Relaxed structures from a DFT study of Ba on C's site in Si2CN4 (Aea2)

They can include metastable forms and reference structures, such as a clean host or a free molecule. Learned potentials proposed many of the starting structures, and made any amorphous part.

A periodic cell (BaC11N48Si24, charge +4), relaxed in HSE06 with forces of up to 0.28 eV/Å left:
84
Lattice="10.9346 0 0 5.4673 -6.963 -7.2743 5.4673 6.963 -7.2743" pbc="T T T"
C 16.401 0.003 -14.302
N 10.919 -0.557 -13.322
N 10.988 0.53 -13.316
N 19.252 -1.196 -11.957
C 13.706 0.006 -11.903
C 19.107 -0.006 -11.911
N 13.561 1.196 -11.946
N 13.815 -1.186 -11.837
N 18.996 1.185 -11.843
Si 7.733 -4.114 -9.719
Si 13.141 -4.12 -9.711
Si 10.441 -2.797 -9.712
Si 15.846 -2.773 -9.749
Si 11.433 2.798 -9.711
Si 16.964 2.77 -9.748
Si 8.732 4.122 -9.711
Si 14.142 4.116 -9.717
N 10.807 -1.19 -9.423
N 16.334 -1.201 -9.39
C 10.934 0.002 -9.447
C 16.405 -0.001 -9.424
N 11.06 1.193 -9.417
N 16.476 1.198 -9.386
N 11.637 -3.801 -8.964
N 17.085 -3.807 -8.964
N 8.922 -3.17 -8.957
N 14.374 -3.175 -8.959
N 7.501 3.175 -8.959
N 12.954 3.168 -8.959
N 10.238 3.806 -8.966
N 15.724 3.804 -8.965
Si 11.502 -4.171 -7.287
Si 6.13 -3.553 -7.31
Si 8.835 -2.782 -7.292
Si 14.161 -2.788 -7.296
Si 7.716 2.784 -7.296
Si 13.036 2.78 -7.293
Si 15.746 3.545 -7.311
Si 10.371 4.175 -7.289
C 8.226 -0.012 -7.057
C 13.647 0.008 -7.056
N 11.148 -5.782 -7.005
N 8.342 -1.207 -7.013
N 13.799 -1.177 -7.035
N 8.091 1.175 -7.041
N 13.513 1.2 -7.016
N 10.719 5.788 -7.007
N 13.018 -3.806 -6.542
N 7.567 -3.742 -6.529
N 10.303 -3.175 -6.533
N 15.705 -3.107 -6.509
N 6.169 3.093 -6.51
N 11.57 3.18 -6.535
N 14.31 3.732 -6.532
N 8.854 3.81 -6.544
Si 13.157 -4.161 -4.868
Si 10.415 -2.843 -4.867
Si 11.459 2.85 -4.869
Si 8.715 4.16 -4.87
Si 7.679 -4.154 -4.836
Si 4.942 -2.793 -4.792
Si 5.997 2.793 -4.79
Si 14.194 4.152 -4.84
C 10.939 0.003 -4.737
N 10.766 -1.179 -4.581
C 5.47 0.001 -4.566
N 11.111 1.185 -4.578
N 5.367 -1.192 -4.549
N 5.574 1.194 -4.525
N 6.156 -3.804 -4.113
N 11.638 -3.782 -4.116
N 3.417 -3.169 -4.11
N 8.899 -3.173 -4.102
N 7.522 3.17 -4.109
N 12.974 3.176 -4.103
N 4.782 3.807 -4.115
N 10.234 3.785 -4.117
N 2.833 -1.186 -2.169
C 2.835 0.014 -2.207
C 8.101 -0.014 -2.204
N 2.561 1.189 -2.158
N 8.102 1.186 -2.174
N 8.378 -1.189 -2.145
Ba 10.936 0.005 -1.908

A periodic cell (BaC11N48Si24, charge +3, net moment 1 μB), relaxed in HSE06 with forces of up to 0.12 eV/Å left:
84
Lattice="10.9346 0 0 5.4673 -6.963 -7.2743 5.4673 6.963 -7.2743" pbc="T T T"
C 16.398 0.003 -14.296
N 10.923 0.109 -13.728
N 19.258 -1.2 -11.968
C 13.686 0.001 -11.851
C 19.125 -0.008 -11.927
N 18.992 1.18 -11.851
N 13.831 -1.189 -11.816
N 13.541 1.191 -11.842
Si 7.712 -4.125 -9.69
Si 13.128 -4.125 -9.69
Si 10.416 -2.79 -9.688
Si 15.884 -2.841 -9.69
Si 16.962 2.736 -9.735
Si 11.427 2.807 -9.703
Si 8.732 4.116 -9.706
Si 14.141 4.104 -9.707
N 10.794 -1.18 -9.421
N 16.365 -1.246 -9.396
C 10.919 0.01 -9.448
C 16.436 -0.049 -9.421
N 11.042 1.202 -9.412
N 16.507 1.156 -9.38
N 11.62 -3.793 -8.951
N 15.719 3.77 -8.956
N 17.071 -3.924 -8.94
N 14.375 -3.203 -8.94
N 8.889 -3.146 -8.943
N 7.499 3.167 -8.948
N 12.948 3.164 -8.943
N 10.234 3.808 -8.949
Si 11.474 -4.159 -7.276
Si 8.757 -2.802 -7.264
Si 14.19 -2.816 -7.271
Si 7.719 2.788 -7.278
Si 13.039 2.768 -7.28
Si 15.752 3.569 -7.299
Si 10.373 4.173 -7.273
Si 6.036 -4.064 -7.218
C 13.657 -0.011 -7.051
N 11.121 -5.779 -7.006
N 13.835 -1.191 -7.021
C 8.214 -0.013 -7.012
N 8.064 1.177 -7.011
N 13.495 1.18 -7.022
N 10.742 5.783 -6.996
N 8.361 -1.199 -6.949
N 5.708 -5.726 -6.533
N 7.547 -3.794 -6.515
N 12.993 -3.801 -6.532
N 10.261 -3.186 -6.529
N 15.71 -3.179 -6.518
N 6.177 3.135 -6.491
N 11.576 3.182 -6.519
N 14.314 3.717 -6.515
N 8.861 3.81 -6.516
Si 13.155 -4.164 -4.862
Si 10.408 -2.861 -4.865
Si 11.46 2.837 -4.853
Si 7.673 -4.163 -4.828
Si 4.939 -2.81 -4.831
C 10.95 -0.02 -4.775
Si 5.994 2.799 -4.775
Si 14.192 4.146 -4.826
Si 8.726 4.159 -4.833
N 5.316 -1.188 -4.588
N 10.791 -1.202 -4.606
C 5.451 0 -4.599
N 5.577 1.193 -4.552
N 11.116 1.163 -4.634
N 6.158 -3.779 -4.093
N 11.631 -3.803 -4.104
N 3.42 -3.179 -4.102
N 8.897 -3.178 -4.092
N 7.518 3.169 -4.089
N 12.971 3.172 -4.084
N 4.775 3.803 -4.092
N 10.238 3.755 -4.081
N 2.831 -1.195 -2.174
C 2.88 0.008 -2.215
C 8.094 -0.028 -2.191
N 2.663 1.19 -2.172
N 8.048 1.168 -2.17
N 8.39 -1.2 -2.133
Ba 10.979 -0.042 -1.925

A periodic cell (BaC11N48Si24, charge +2), relaxed in HSE06 with forces of up to 0.31 eV/Å left:
84
Lattice="10.9346 0 0 5.4673 -6.963 -7.2743 5.4673 6.963 -7.2743" pbc="T T T"
N 21.24 0.033 -14.367
Ba 13.343 0.002 -14.317
C 16.417 0.055 -14.325
N 19.386 -1.144 -11.878
C 19.13 0.026 -11.919
N 18.877 1.194 -11.915
N 13.794 -1.195 -11.709
N 13.522 1.184 -11.689
C 13.68 -0.004 -11.58
Si 7.665 -4.103 -9.743
Si 13.125 -4.136 -9.674
Si 10.385 -2.794 -9.694
Si 15.886 -2.821 -9.677
Si 11.444 2.824 -9.672
Si 16.923 2.816 -9.707
Si 8.729 4.109 -9.744
Si 14.174 4.179 -9.685
C 16.438 -0.008 -9.455
N 10.718 -1.161 -9.447
N 16.333 -1.205 -9.433
C 10.881 0.026 -9.437
N 11.045 1.214 -9.385
N 16.539 1.191 -9.435
N 14.356 -3.155 -8.952
N 15.712 3.815 -8.953
N 17.088 -3.857 -8.947
N 11.609 -3.746 -8.944
N 8.87 -3.187 -8.929
N 7.5 3.208 -8.936
N 12.967 3.189 -8.943
N 10.226 3.826 -8.94
Si 5.974 -4.285 -7.268
Si 11.46 -4.065 -7.271
Si 8.693 -2.809 -7.255
Si 14.218 -2.799 -7.274
Si 7.661 2.825 -7.262
Si 13.116 2.823 -7.271
Si 15.825 4.103 -7.288
Si 10.388 4.176 -7.266
N 16.326 5.972 -7.187
N 11.088 -5.721 -7.015
N 8.213 -1.205 -6.985
N 13.982 -1.147 -6.997
C 8.119 -0.005 -7.012
C 13.721 0.025 -7.018
N 8.017 1.196 -6.992
N 13.468 1.2 -6.989
N 10.633 5.852 -7.033
N 7.544 -3.928 -6.509
N 12.961 -3.716 -6.528
N 15.712 -3.287 -6.524
N 10.22 -3.135 -6.518
N 11.607 3.233 -6.526
N 6.157 3.273 -6.504
N 14.337 3.818 -6.525
N 8.841 3.877 -6.51
Si 13.112 -4.131 -4.87
Si 4.944 -2.853 -4.864
Si 11.452 2.846 -4.857
Si 7.674 -4.13 -4.783
Si 10.395 -2.774 -4.839
Si 5.972 2.805 -4.837
Si 8.719 4.117 -4.789
Si 14.197 4.184 -4.845
N 5.314 -1.216 -4.659
C 5.456 -0.024 -4.7
N 5.587 1.17 -4.696
N 10.746 -1.15 -4.57
C 10.927 0.033 -4.625
N 11.118 1.216 -4.617
N 6.151 -3.804 -4.08
N 11.612 -3.752 -4.097
N 3.434 -3.222 -4.118
N 8.881 -3.144 -4.085
N 7.493 3.149 -4.088
N 12.954 3.25 -4.116
N 4.763 3.781 -4.09
N 10.237 3.792 -4.083
C 2.77 0.01 -2.531
N 2.862 -1.178 -2.362
N 2.642 1.196 -2.369
N 8.348 -1.168 -2.121
C 8.179 0.019 -2.147
N 8.007 1.204 -2.109

A periodic cell (BaC11N48Si24, charge +2), relaxed in HSE06:
84
Lattice="10.9346 0 0 5.4673 -6.963 -7.2743 5.4673 6.963 -7.2743" pbc="T T T"
N 21.187 -0.101 -14.327
Ba 13.308 -0.021 -14.319
C 16.399 0.062 -14.326
N 19.384 -1.152 -11.885
C 19.132 0.019 -11.921
N 18.881 1.188 -11.913
N 13.803 -1.185 -11.725
N 13.516 1.192 -11.715
C 13.683 0.006 -11.6
Si 7.673 -4.093 -9.743
Si 13.134 -4.137 -9.677
Si 10.396 -2.79 -9.7
Si 15.883 -2.811 -9.686
Si 11.444 2.829 -9.679
Si 16.926 2.814 -9.713
Si 8.725 4.113 -9.744
Si 14.177 4.176 -9.684
N 10.724 -1.157 -9.453
C 16.44 -0.005 -9.464
N 16.32 -1.199 -9.443
C 10.884 0.03 -9.447
N 11.047 1.218 -9.399
N 16.555 1.191 -9.443
N 17.099 -3.822 -8.952
N 14.363 -3.16 -8.951
N 15.706 3.788 -8.955
N 11.619 -3.743 -8.948
N 8.885 -3.186 -8.935
N 7.496 3.218 -8.936
N 12.962 3.195 -8.948
N 10.223 3.827 -8.946
Si 5.996 -4.19 -7.27
Si 11.463 -4.066 -7.276
Si 8.717 -2.797 -7.264
Si 14.209 -2.795 -7.278
Si 7.666 2.822 -7.265
Si 13.098 2.818 -7.277
Si 15.821 4.047 -7.285
Si 10.381 4.184 -7.273
N 16.3 5.853 -7.151
N 11.07 -5.715 -7.017
N 8.26 -1.191 -6.995
N 13.937 -1.152 -7.006
C 8.165 0.007 -7.022
C 13.681 0.019 -7.027
N 8.063 1.206 -6.998
N 13.431 1.193 -6.997
N 10.618 5.858 -7.034
N 7.559 -3.892 -6.507
N 12.969 -3.734 -6.531
N 15.714 -3.233 -6.523
N 10.235 -3.126 -6.516
N 6.154 3.215 -6.508
N 11.595 3.238 -6.526
N 14.329 3.786 -6.523
N 8.833 3.891 -6.514
Si 13.114 -4.139 -4.87
Si 4.939 -2.835 -4.854
Si 11.454 2.85 -4.857
Si 14.202 4.177 -4.85
Si 7.674 -4.116 -4.785
Si 10.4 -2.767 -4.837
Si 5.979 2.797 -4.833
Si 8.718 4.123 -4.792
N 5.307 -1.209 -4.608
N 10.751 -1.144 -4.562
C 5.456 -0.02 -4.647
C 10.93 0.04 -4.613
N 5.592 1.172 -4.638
N 11.12 1.222 -4.601
N 6.148 -3.794 -4.087
N 11.615 -3.749 -4.101
N 3.431 -3.224 -4.119
N 8.885 -3.141 -4.086
N 7.498 3.155 -4.089
N 12.956 3.252 -4.116
N 4.772 3.785 -4.097
N 10.238 3.797 -4.089
C 2.763 0.015 -2.518
N 2.627 1.2 -2.355
N 2.859 -1.174 -2.35
C 8.188 0.019 -2.151
N 8.361 -1.169 -2.121
N 8.013 1.203 -2.121

A periodic cell (BaC11N48Si24, charge +1, net moment 1 μB), relaxed in HSE06 with forces of up to 0.28 eV/Å left:
84
Lattice="10.9346 0 0 5.4673 -6.963 -7.2743 5.4673 6.963 -7.2743" pbc="T T T"
C 16.407 -0.028 -14.324
N 10.855 0.552 -13.254
C 13.704 -0.015 -11.889
C 19.123 -0.034 -11.869
N 13.531 1.171 -11.895
N 18.977 1.157 -11.854
N 13.89 -1.198 -11.843
N 19.26 -1.223 -11.829
Si 7.7 -4.139 -9.694
Si 13.129 -4.149 -9.705
Si 15.875 -2.85 -9.697
Si 10.418 -2.829 -9.704
Si 11.457 2.779 -9.706
Si 16.909 2.781 -9.686
Si 8.735 4.08 -9.693
Si 14.188 4.071 -9.703
C 10.937 -0.028 -9.474
C 16.426 -0.049 -9.452
N 11.08 1.16 -9.468
N 10.794 -1.217 -9.417
N 16.305 -1.247 -9.41
N 16.554 1.142 -9.443
N 12.967 3.144 -8.951
N 15.709 3.791 -8.978
N 17.08 -3.886 -8.939
N 11.627 -3.812 -8.946
N 8.9 -3.187 -8.941
N 14.373 -3.231 -8.936
N 7.487 3.179 -8.936
N 10.242 3.75 -8.948
Si 11.491 -4.183 -7.272
Si 8.773 -2.814 -7.267
Si 14.179 -2.806 -7.274
Si 7.647 2.796 -7.257
Si 13.151 2.814 -7.266
Si 10.391 4.119 -7.272
Si 6.013 -4.008 -7.228
Si 15.922 4.308 -7.215
N 13.746 -1.201 -7.066
C 13.611 -0.009 -7.064
N 8.073 1.17 -7.057
N 11.154 -5.812 -7.015
N 8.426 -1.198 -6.976
C 8.243 -0.012 -7.045
N 13.451 1.174 -7.007
N 10.72 5.758 -7.048
N 5.389 -5.677 -6.904
N 7.54 -3.782 -6.523
N 13.002 -3.814 -6.519
N 10.27 -3.221 -6.523
N 15.717 -3.075 -6.514
N 6.136 3.104 -6.518
N 11.626 3.179 -6.523
N 8.881 3.76 -6.518
N 14.359 3.761 -6.516
Si 10.408 -2.882 -4.852
Si 5.992 2.796 -4.851
Si 11.478 2.814 -4.862
Si 14.203 4.129 -4.857
Si 7.674 -4.171 -4.845
Si 13.142 -4.187 -4.844
Si 4.934 -2.799 -4.812
Si 8.732 4.128 -4.846
C 10.94 -0.036 -4.736
N 11.115 1.147 -4.654
N 10.77 -1.221 -4.587
N 5.291 -1.194 -4.476
C 5.464 -0.006 -4.531
N 5.638 1.176 -4.502
N 6.156 -3.803 -4.108
N 11.628 -3.819 -4.092
N 3.417 -3.205 -4.094
N 8.888 -3.2 -4.109
N 12.981 3.149 -4.087
N 7.51 3.172 -4.096
N 10.243 3.725 -4.087
N 4.778 3.768 -4.096
N 2.899 -1.21 -2.178
N 8.348 -1.223 -2.196
C 2.875 -0.008 -2.214
C 8.097 -0.045 -2.237
N 2.617 1.167 -2.16
N 8.04 1.153 -2.201
Ba 10.982 -0.264 -1.796

A periodic cell (BaC11N48Si24, net moment 2 μB), relaxed in HSE06 with forces of up to 0.12 eV/Å left:
84
Lattice="10.9346 0 0 5.4673 -6.963 -7.2743 5.4673 6.963 -7.2743" pbc="T T T"
Ba 12.97 -0.161 -14.35
C 16.361 0.076 -14.346
N 10.769 -0.633 -13.154
N 19.175 -1.235 -11.893
C 19.067 -0.042 -11.926
N 18.903 1.146 -11.896
N 13.545 1.238 -11.782
N 13.856 -1.139 -11.727
C 13.722 0.056 -11.668
Si 8.75 4.148 -9.768
Si 7.656 -4.059 -9.727
Si 13.141 -4.128 -9.694
Si 10.403 -2.789 -9.727
Si 15.89 -2.78 -9.68
Si 11.452 2.843 -9.714
Si 16.935 2.861 -9.702
Si 14.184 4.171 -9.691
N 10.768 -1.155 -9.502
N 16.172 -1.122 -9.46
C 10.898 0.036 -9.518
C 16.417 0.048 -9.453
N 11.027 1.228 -9.476
N 16.651 1.226 -9.401
N 11.626 -3.739 -8.961
N 17.12 -3.71 -8.962
N 8.902 -3.154 -8.953
N 14.365 -3.166 -8.962
N 12.966 3.176 -8.958
N 10.236 3.83 -8.955
N 15.698 3.802 -8.959
N 7.504 3.297 -8.942
Si 5.971 -4.368 -7.285
Si 11.463 -4.067 -7.286
Si 8.725 -2.766 -7.276
Si 14.228 -2.833 -7.279
Si 13.087 2.786 -7.285
Si 7.669 2.867 -7.276
Si 15.828 4.132 -7.275
Si 10.386 4.196 -7.28
N 8.358 -1.119 -7.073
C 13.585 -0.036 -7.055
C 8.257 0.073 -7.086
N 8.167 1.273 -7.054
N 10.668 5.857 -7.057
N 11.013 -5.697 -7.038
N 13.839 -1.205 -7.013
N 13.315 1.134 -7.046
N 16.052 5.793 -7.014
N 15.732 -3.194 -6.555
N 7.559 -3.762 -6.517
N 12.984 -3.791 -6.541
N 10.266 -3.087 -6.532
N 6.151 3.168 -6.531
N 11.585 3.232 -6.532
N 14.338 3.675 -6.525
N 8.84 3.923 -6.518
Si 13.134 -4.18 -4.874
Si 4.946 -2.831 -4.905
Si 5.992 2.812 -4.856
Si 11.441 2.855 -4.854
Si 14.184 4.128 -4.88
Si 7.687 -4.068 -4.848
Si 10.423 -2.769 -4.845
Si 8.73 4.176 -4.801
N 5.263 -1.189 -4.619
C 5.467 -0.009 -4.636
C 10.913 0.043 -4.614
N 5.659 1.176 -4.594
N 11.017 1.236 -4.622
N 10.811 -1.15 -4.549
N 11.632 -3.763 -4.109
N 6.173 -3.745 -4.104
N 3.446 -3.243 -4.132
N 8.91 -3.13 -4.093
N 7.507 3.198 -4.101
N 12.965 3.174 -4.131
N 4.758 3.764 -4.111
N 10.248 3.837 -4.095
C 2.799 0.06 -2.485
N 2.944 -1.132 -2.409
N 2.591 1.227 -2.283
N 8.281 -1.179 -2.179
C 8.164 0.014 -2.186
N 8.018 1.204 -2.154

A periodic cell (BaC11N48Si24, charge -1, net moment 1 μB), relaxed in HSE06 with forces of up to 0.17 eV/Å left:
84
Lattice="10.9346 0 0 5.4673 -6.963 -7.2743 5.4673 6.963 -7.2743" pbc="T T T"
C 16.4 0.034 -14.323
Ba 10.899 -0.187 -12.451
N 13.652 1.271 -11.96
N 13.784 -1.124 -11.891
C 13.8 0.082 -11.939
N 18.955 1.191 -11.815
C 19.048 -0.008 -11.607
N 19.293 -1.161 -11.404
Si 7.724 -3.991 -9.793
Si 13.185 -4.172 -9.715
Si 10.464 -2.837 -9.724
Si 15.894 -2.726 -9.712
Si 11.438 2.819 -9.742
Si 16.94 2.919 -9.679
Si 14.155 4.117 -9.658
Si 8.758 4.258 -9.74
N 10.875 1.2 -9.632
N 16.059 -1.057 -9.452
C 10.912 0.004 -9.477
C 16.372 0.101 -9.455
N 10.943 -1.196 -9.446
N 16.668 1.263 -9.418
N 17.18 -3.59 -8.996
N 14.403 -3.213 -8.966
N 8.965 -3.116 -8.954
N 12.965 3.035 -8.979
N 7.52 3.334 -8.967
N 10.265 3.834 -8.983
N 11.675 -3.797 -8.947
N 15.671 3.8 -8.913
N 12.699 0.772 -7.373
Si 6.116 -4.123 -7.34
Si 11.484 -4.13 -7.265
Si 14.238 -2.897 -7.282
Si 8.818 -2.697 -7.301
Si 13.021 2.461 -7.314
Si 7.676 2.944 -7.302
Si 10.445 4.178 -7.3
C 13.305 -0.249 -7.179
Si 15.572 3.824 -7.172
N 6.065 -5.779 -7.143
N 8.532 -1.044 -7.095
C 8.307 0.134 -7.119
N 8.096 1.312 -7.103
N 10.996 -5.73 -7.002
N 13.882 -1.277 -6.955
N 10.849 5.802 -7.036
N 15.749 -3.237 -6.559
N 11.611 3.17 -6.558
N 13.013 -3.853 -6.521
N 7.583 -3.601 -6.532
N 10.316 -3.087 -6.52
N 6.19 3.267 -6.523
N 8.909 3.888 -6.548
N 14.412 2.765 -6.445
N 14.947 5.175 -6.395
Si 14.298 4.187 -5.101
Si 7.728 -4.043 -4.893
Si 4.963 -2.819 -4.906
Si 6.044 2.821 -4.866
Si 11.507 2.917 -4.858
Si 8.762 4.194 -4.865
Si 13.143 -4.154 -4.825
Si 10.433 -2.719 -4.834
N 5.371 -1.198 -4.669
C 5.563 -0.013 -4.671
N 10.78 -1.087 -4.57
C 10.941 0.106 -4.577
N 5.782 1.163 -4.622
N 11.095 1.293 -4.532
N 13.007 3.333 -4.176
N 6.182 -3.801 -4.145
N 11.639 -3.699 -4.086
N 3.453 -3.162 -4.126
N 8.918 -3.113 -4.083
N 7.564 3.209 -4.11
N 4.827 3.764 -4.101
N 10.277 3.902 -4.125
C 2.804 0.132 -2.31
N 2.646 1.316 -2.35
N 8.167 -1.245 -2.173
N 2.99 -1.06 -2.246
C 8.133 -0.047 -2.203
N 8.072 1.154 -2.203

A periodic cell (BaC11N48Si24, charge -2), relaxed in HSE06:
84
Lattice="10.9346 0 0 5.4673 -6.963 -7.2743 5.4673 6.963 -7.2743" pbc="T T T"
C 16.405 0.033 -14.325
Ba 10.899 -0.093 -12.622
N 13.801 -1.109 -11.887
C 13.792 0.098 -11.929
N 13.657 1.287 -11.933
N 18.937 1.188 -11.795
C 19.054 -0.012 -11.595
N 19.289 -1.166 -11.396
Si 7.722 -4 -9.777
Si 13.191 -4.169 -9.71
Si 10.465 -2.834 -9.722
Si 15.91 -2.748 -9.696
N 10.873 1.197 -9.668
Si 11.435 2.816 -9.749
Si 16.937 2.911 -9.673
Si 14.15 4.105 -9.656
Si 8.757 4.253 -9.735
N 10.943 -1.197 -9.453
C 10.911 0 -9.521
C 16.377 0.089 -9.451
N 16.057 -1.066 -9.449
N 16.682 1.251 -9.415
N 17.192 -3.6 -8.991
N 14.409 -3.219 -8.96
N 12.958 3.026 -8.973
N 7.516 3.331 -8.959
N 10.262 3.824 -8.974
N 11.681 -3.791 -8.942
N 8.97 -3.12 -8.948
N 15.661 3.775 -8.904
N 12.643 0.754 -7.383
Si 6.096 -4.244 -7.331
Si 11.489 -4.123 -7.261
Si 14.259 -2.909 -7.272
Si 8.807 -2.698 -7.294
Si 13.016 2.434 -7.311
Si 7.672 2.952 -7.292
Si 10.446 4.173 -7.294
N 5.968 -5.823 -7.181
C 13.259 -0.265 -7.194
Si 15.539 3.769 -7.158
N 8.578 -1.024 -7.123
C 8.329 0.147 -7.128
N 8.1 1.323 -7.095
N 11.012 -5.732 -7.008
N 13.841 -1.289 -6.976
N 10.848 5.801 -7.038
N 15.769 -3.188 -6.559
N 13.017 -3.859 -6.514
N 7.564 -3.549 -6.527
N 10.317 -3.088 -6.517
N 14.421 2.669 -6.451
N 11.616 3.171 -6.55
N 6.184 3.266 -6.515
N 8.91 3.893 -6.538
N 14.879 5.109 -6.402
Si 14.295 4.186 -5.071
Si 7.718 -4.032 -4.916
Si 4.967 -2.809 -4.914
Si 6.048 2.828 -4.859
Si 11.51 2.916 -4.851
Si 8.765 4.212 -4.854
Si 13.149 -4.156 -4.819
Si 10.427 -2.73 -4.83
N 5.343 -1.182 -4.623
N 10.778 -1.093 -4.567
C 5.563 -0.003 -4.648
C 10.942 0.099 -4.575
N 5.811 1.168 -4.614
N 11.098 1.286 -4.536
N 13.01 3.323 -4.169
N 6.186 -3.777 -4.138
N 11.639 -3.702 -4.079
N 3.456 -3.163 -4.119
N 8.916 -3.116 -4.078
N 7.567 3.223 -4.103
N 4.82 3.747 -4.093
N 10.28 3.899 -4.118
N 2.679 1.308 -2.38
C 2.817 0.125 -2.311
N 8.177 -1.25 -2.169
N 2.994 -1.068 -2.231
C 8.133 -0.051 -2.205
N 8.046 1.147 -2.226

A periodic cell (BaC11N48Si24), relaxed in HSE06 with forces of up to 0.11 eV/Å left:
84
Lattice="10.9346 0 0 5.4673 -6.963 -7.2743 5.4673 6.963 -7.2743" pbc="T T T"
C 16.379 0.062 -14.352
Ba 13.116 0.006 -14.343
N 10.864 -0.529 -13.327
C 19.063 -0.022 -11.9
N 18.855 1.158 -11.937
N 19.212 -1.206 -11.798
N 13.801 -1.14 -11.718
N 13.57 1.25 -11.701
C 13.697 0.058 -11.627
Si 7.636 -4.063 -9.75
Si 8.729 4.143 -9.768
Si 13.132 -4.121 -9.699
Si 10.387 -2.795 -9.732
Si 15.876 -2.772 -9.691
Si 11.442 2.841 -9.705
Si 16.929 2.858 -9.713
Si 14.185 4.18 -9.68
N 10.734 -1.155 -9.508
N 16.157 -1.119 -9.472
C 10.889 0.032 -9.501
C 16.396 0.051 -9.47
N 11.047 1.222 -9.437
N 16.624 1.229 -9.424
N 11.616 -3.735 -8.967
N 17.109 -3.697 -8.974
N 8.891 -3.184 -8.957
N 14.352 -3.156 -8.969
N 12.954 3.2 -8.955
N 7.499 3.262 -8.951
N 10.22 3.83 -8.958
N 15.696 3.788 -8.95
Si 5.928 -4.378 -7.306
Si 11.446 -4.069 -7.294
Si 8.697 -2.794 -7.279
Si 14.213 -2.813 -7.287
Si 7.668 2.836 -7.284
Si 13.083 2.816 -7.281
Si 15.845 4.052 -7.262
Si 10.369 4.188 -7.282
N 10.996 -5.705 -7.066
N 8.316 -1.15 -7.075
C 8.257 0.047 -7.097
C 13.613 -0.002 -7.051
N 8.215 1.251 -7.074
N 13.819 -1.181 -7.031
N 13.4 1.181 -7.021
N 10.719 5.838 -7.041
N 5.611 5.599 -6.936
N 12.964 -3.77 -6.552
N 15.713 -3.185 -6.56
N 7.538 -3.799 -6.511
N 10.239 -3.105 -6.535
N 6.126 3.037 -6.538
N 11.569 3.219 -6.54
N 14.313 3.763 -6.536
N 8.82 3.919 -6.524
Si 13.112 -4.162 -4.885
Si 4.933 -2.846 -4.905
Si 10.401 -2.757 -4.854
Si 11.43 2.867 -4.859
Si 14.185 4.169 -4.873
Si 7.676 -4.074 -4.831
Si 5.982 2.771 -4.842
Si 8.709 4.184 -4.81
N 5.266 -1.207 -4.616
N 10.792 -1.135 -4.596
C 5.462 -0.028 -4.587
C 10.904 0.058 -4.622
N 11.018 1.251 -4.592
N 5.649 1.156 -4.491
N 6.153 -3.766 -4.1
N 11.616 -3.742 -4.114
N 3.432 -3.248 -4.135
N 8.887 -3.102 -4.09
N 7.499 3.189 -4.109
N 12.955 3.207 -4.15
N 4.761 3.77 -4.126
N 10.232 3.852 -4.107
C 2.753 0.044 -2.518
N 2.914 -1.144 -2.417
N 2.548 1.218 -2.362
C 8.191 0.027 -2.154
N 8.019 1.213 -2.152
N 8.348 -1.162 -2.106

A periodic cell (BaC11N48Si24, charge -2), relaxed in HSE06 with forces of up to 0.11 eV/Å left:
84
Lattice="10.9346 0 0 5.4673 -6.963 -7.2743 5.4673 6.963 -7.2743" pbc="T T T"
C 16.405 -0.002 -14.345
N 13.895 -1.144 -11.814
N 18.928 1.143 -11.812
C 13.7 0.046 -11.693
C 19.114 -0.049 -11.689
N 19.287 -1.217 -11.516
N 13.52 1.214 -11.523
Si 7.759 -3.995 -9.763
Si 10.49 -2.817 -9.779
Si 11.387 2.815 -9.781
Si 14.115 3.996 -9.765
Si 13.182 -4.199 -9.721
Si 15.909 -2.829 -9.687
N 11.034 -1.202 -9.66
C 10.939 -0.002 -9.676
N 10.844 1.199 -9.664
Si 16.9 2.832 -9.686
Si 8.693 4.2 -9.722
N 16.182 -1.177 -9.398
C 16.402 0.002 -9.422
N 16.623 1.182 -9.388
N 11.677 -3.815 -8.962
N 8.985 -3.075 -8.962
N 12.891 3.074 -8.965
N 10.197 3.809 -8.963
N 17.17 -3.746 -8.93
N 14.407 -3.267 -8.95
N 7.468 3.269 -8.949
N 15.639 3.751 -8.932
N 9.145 -0.819 -7.391
N 12.732 0.817 -7.401
Si 11.477 -4.157 -7.283
Si 14.202 -2.912 -7.278
Si 8.922 -2.51 -7.323
Si 12.954 2.507 -7.326
Si 7.67 2.911 -7.278
Si 10.4 4.152 -7.285
Si 6.282 -3.791 -7.175
C 13.237 -0.251 -7.216
C 8.634 0.248 -7.215
Si 15.59 3.791 -7.176
N 10.896 5.762 -7.055
N 10.979 -5.766 -7.05
N 13.703 -1.332 -6.994
N 8.161 1.327 -7.001
N 13.018 -3.934 -6.531
N 10.337 -3.126 -6.525
N 15.715 -3.118 -6.541
N 6.157 3.121 -6.541
N 11.539 3.121 -6.526
N 8.86 3.928 -6.533
N 6.651 -5.224 -6.379
N 7.562 -2.915 -6.448
N 14.314 2.909 -6.449
N 15.212 5.222 -6.381
Si 7.501 -4.261 -5.106
Si 14.371 4.258 -5.105
Si 4.887 -2.777 -4.859
Si 6.054 2.783 -4.858
Si 13.116 -4.211 -4.825
Si 10.35 -2.847 -4.824
Si 11.526 2.845 -4.825
Si 8.76 4.208 -4.828
N 5.047 -1.115 -4.565
C 5.471 0.004 -4.594
C 10.939 -0.001 -4.558
N 5.894 1.123 -4.551
N 10.701 -1.182 -4.515
N 11.176 1.18 -4.512
N 11.604 -3.79 -4.088
N 6.137 -3.654 -4.109
N 8.858 -3.299 -4.143
N 3.371 -3.178 -4.11
N 7.57 3.181 -4.108
N 13.017 3.297 -4.141
N 4.803 3.659 -4.108
N 10.269 3.785 -4.088
N 8.248 -1.281 -2.286
C 8.154 -0.09 -2.272
C 2.786 0.09 -2.268
N 2.684 1.281 -2.287
N 2.81 -1.12 -2.158
N 8.14 1.121 -2.163
Ba 10.918 0.011 -0.429
